Computed values

* GaHf4N2Ni in P-6m2: WC theoretical band gap 0.00 eV
* MoO2 in C2/m: MACE-MPA-0 (machine-learned potential) V/N 13.1 Å³/atom; vs measured: MoO2 (P21/c): volume 10.96 Å³/atom (diffraction)
* Al5Ni2Pt2Si3 in Fmm2: PET-OMat-S (machine-learned potential) ΔE_f -0.61 eV per atom
* AlBiGa2N4 in Aem2: GGA-PBEsol (remark: doubtful: it relaxed to a cell whose proportions differ from the given one's by over 8%) orientationally averaged effective hole mass (harmonic average) 1.366 m₀, total energy with respect to the I-4-ordered phase 1.407 meV atom⁻¹
* Al2BGa2P5 in R3m, R3m ordering, 0% unlike pairs: PET-OMAD-S (machine-learned potential) energy measured from that of the R3m ordering with an unlike-pair fraction of 43% 0.315 meV atom⁻¹
* Pt5Pd in P4/mmm: GGA-PBEsol compression modulus 275 GPa
* Mn3OsSi4Y2 in P-4m2: LDA magnetization M 0.56 Bohr magnetons per atom
* Ba3O7Sc2 in I4/mmm: MACE-MPA-0 (machine-learned potential) ΔE_f -2.90 eV per atom
* Ba3Mn2O5 in Immm: r²SCAN V/N 16.5 Å³/atom
* InNi4Sn3 in Cm: SevenNet-0 (machine-learned potential) VRH shear modulus G 26.79 GPa, Young's modulus (Voigt–Reuss–Hill average) 74.19 GPa, Poisson's ratio (Voigt–Reuss–Hill average) 0.385, longitudinal sound speed in the polycrystalline material 4.128 km/s, polycrystalline shear wave velocity 1.788 km/s, Debye characteristic temperature from elastic data 231.7 K
* Al4FeLa in Pmma: PBEsol+DMFT largest paramagnetic-state d-shell local moment at long times 0.327 μ_B, largest unscreened (instantaneous) d-shell local moment 1.697 μ_B, mass enhancement factor 1.270
* GaN2Ti3 in P6_3/mmc, pressurized to 10 GPa: HISS V/N 11.0 Å³/atom
* NiTe4Y5 in I4/m, with the lattice vectors of Y5NiSe4: GGA-PBEsol theoretical band gap 0.00 eV
* Au2PbSn3Sr3 in P-1, P1 ordering, 0% unlike pairs: r²SCAN (remark: doubtful: the cell's symmetry or starting geometry may have kept it from a lower structure) ΔE_f -0.68 eV per atom
* NbW2S6 in Cm: GFN1-xTB (tight binding) density of states within about 0.2 eV of the Fermi energy 0.636 states/eV per atom
* AlCrNi2 in P4_2/mmc: r²SCAN V/N 12.1 Å³/atom
* BaCaPb in P4/nmm: r²SCAN orientationally averaged effective hole mass (harmonic average) 0.351 m₀, VRH shear modulus G 16.24 GPa, Young's modulus (Voigt–Reuss–Hill average) 40.54 GPa, elastic stiffness c11 53.55 GPa, elastic stiffness c12 5.86 GPa
* Li7O6Ta in R3: r²SCAN orientationally averaged effective hole mass (harmonic average) 1.205 m₀
* NiSi in Pmmn: GGA-PBEsol density of states within about 0.2 eV of the Fermi energy 0.278 states/eV per atom, average Fermi velocity 5.918 10⁵ m/s
* CoCu4Ni5 in P4/mmm, uniaxial strain ε = -2.4% along [100]: MS1 (remark: doubtful) spin polarization around the Fermi energy -49.06 %
* L12 HfPt3 in Pm-3m: HSE12s density of states within about 0.2 eV of the Fermi energy 0.056 states/eV per atom, VRH shear modulus G 125.0 GPa, Young's modulus (Voigt–Reuss–Hill average) 321.9 GPa, elastic stiffness c11 387.4 GPa, elastic stiffness c12 186.1 GPa, elastic stiffness c44 144.4 GPa
* Ni8As2P in C2/m, -1.6% biaxial strain in the (001) plane: SOGGA density of states within about 0.4 eV of the Fermi energy 0.569 states/eV per atom
* LiNa2Se4V in I-42m: HSE ΔE_f -0.97 eV per atom
* SeV in P6_3/mmc, uniaxial strain ε = +0.8% along [1-100]: LDA (remark: not the ground state) theoretical band gap 0.00 eV